Q: What does r2SCAN+SOC give for a neutral Sb vacancy in ThSbSe (P4/nmm) (24-atom cell)?
A: The density of states within about 0.4 eV of the Fermi level is 0.496 states/eV per atom.

Q: What does r2SCAN give for LuBa2Cu3O6 (P4/mmm)?
A: The volume is 15 Å³ per atom.
Measurements on LuBa2Cu3O6 (P4/mmm) find a volume of 14.55 Å³/atom (diffraction).

Q: What does rev-vdW-DF2 give for a sheet of C (R-3m) (1 layer) (remark: doubtful: differences from other cells or methods may come from unequal k-meshes, smearings or other settings; without LO-TO splitting)?
A: The top optical phonon is 1568 cm⁻¹.

Task: estimate the SevenNet-0 (machine-learned potential) result for the (10-10) surface of InAlO3 (P63/mmc) (11.3 Å film).
Answer: surface energy 0.8 J/m²

Task: estimate the revPBE+D3(BJ) result for a two-dimensional (2D) nanosheet of ordered In0.5Ga0.5S (R3m) (3 monolayers) (remark: doubtful).
Answer: ionization potential 6.1 eV

Task: estimate the HSE06@PBE result for ordered In0.25Ga0.75P0.5As0.5 (Cm).
Answer: computed smallest direct gap 1.513 eV

Q: What does r2SCAN give for the (001) surface of NbIrSi (Pnma) (14.5 Å film)?
A: The surface energy is 3.0 J/m².

Q: What does PBEsol give for neutral antisite ruthenium on the platinum sublattice in Ru3Pt (Pm-3m) (32-atom host supercell)?
A: The mean outward shift of the defect site's first shell of neighbours is -0.022 Å and the largest shift of a host atom is 0.022 Å.

Q: What does PBE give for substitutional arsenic on the phosphorus site (next to 6 Mn and 3 Ni) in MnNiP (P-62m) (1-in-9 replacement)?
A: The density of states within about 0.4 eV of the Fermi level is 0.637 states/eV per atom, the spin polarisation near the Fermi level is -48.51 %, the net spin moment of the cell is 20.38 μB and the largest spin moment on one atom is 2.372 μB.

Q: What does r2SCAN give for a (111)-cut slab of CuNi3 (approximately 8 Å thick, with Ag on the outermost Cu sites)?
A: The work function is 5.0 eV.

Task: estimate the HSE06 result for the (110) surface of InSb (thickness t = 4.7 Å).
Answer: electron affinity 3.5 eV
When it is measured, the electron affinity is 4.59 eV (single crystal, (110) face, photoelectric threshold minus gap).

Task: estimate the SevenNet-l3i5 (machine-learned potential) result for a neutral Se vacancy (next to 3 Ti) in a sheet of Ti3SnSe8 (36-atom cell, from the pure elements).
Answer: defect formation energy 0.6 eV

Q: What does PBEsol give for neutral antisite sulfur on the tellurium sublattice (next to 3 Sb) in a sheet of SnSb2S2Te2 (supercell of 28 atoms at an in-plane biaxial strain of -0.5%)?
A: The height between the outermost atoms is 10.14 Å, the mean outward shift of the defect site's first shell of neighbours is -0.050 Å and the largest shift of a host atom is 0.063 Å.

Q: What does PBE give for B substituting for C (site 1 of 2) in 4H-SiC (P63mc) (1 in 16)?
A: The substitution energy is 2.1 eV.

Q: What does r2SCAN give for substitutional silver on the gold site (5-fold site) in ThAu2Al2 (Cmme) (1-in-12 replacement)?
A: The density of states within about 0.4 eV of the Fermi level is 0.377 states/eV per atom.

Q: What does LDA give for Ga substituting for Si (site 2 of 2) in alpha-Si3N4 (P31c) (1 in 12) (remark: doubtful)?
A: The net spin moment of the cell is 0.436 μB and the largest spin moment on one atom is 0.091 μB.

Q: What does r2SCAN give for a two-dimensional (2D) nanosheet of GeBi2Te4 (remark: doubtful)?
A: The ionization potential is 4.8 eV.

Q: What does PBE give for a two-dimensional (2D) nanosheet of Al4Ga2Se3S3?
A: The mean distance to the nearest neighbour is 2.371 Å, the height between the outermost atoms is 5.049 Å, the lattice constant a is 3.703 Å, the mean distance from Ga to its 4 nearest neighbours is 2.454 Å and the mean distance from Al to its 4 nearest neighbours is 2.448 Å.

Task: estimate the MACE-MPA-0 (machine-learned potential) result for FeMoSi2 (P2_1).
Answer: volume 13 Å³ per atom

Q: What does LDA give for Na6ZnS4 (P6_3mc) (remark: doubtful: it includes the strain energy of another functional's geometry)?
A: The energy of formation is -1.1 eV per atom.

Task: estimate the PBE+D3 result for the (100) surface of monoclinic Ga2O3 (thickness t = 17.9 Å).
Answer: computed smallest direct gap 2.204 eV
In experiments on bulk Ga2O3 (β, C2/m), the smallest direct gap is 4.9 eV (ARPES).

Task: estimate the PBE result for HfNbN2 (P-6m2).
Answer: elastic constant C13 145.6 GPa, elastic constant C33 577.1 GPa, elastic constant C44 132.8 GPa, Poisson's ratio (Hill average) 0.260, longitudinal speed of sound in a polycrystal 6.735 km/s and transverse speed of sound in a polycrystal 3.837 km/s

Q: What does PBE+D3(BJ) give for a two-dimensional (2D) nanosheet of InS (R3m) (2 monolayers)?
A: The electron affinity is 4.7 eV.

Q: What does HSE06 give for substitutional phosphorus on the tellurium site in a sheet of BiSbSe2Te (1-in-7 replacement) (remark: doubtful)?
A: The electron affinity is 5.9 eV.